We ran rev-vdW-DF2 on TaFe2 (P63/mmc, no. 194) and found that its volume per atom is 12.6 Å^3/atom.
We ran GGA-PBE on B1 lithium chloride and found that its volume per atom is 17.1 Å^3/atom. Experiment gives LiCl (Fm-3m) a volume of 17.00 Å³/atom (diffraction).
When CsBiGeS4 (P21/c, no. 14) is calculated with B3LYP, the volume per atom is 33.8 Å^3/atom. Experiment gives it a volume of 28.72 Å³/atom (153 K, diffraction).
We ran revPBE+D3 on SrAuSi3 (I4mm, no. 107) and found that its volume per atom is 18.6 Å^3/atom.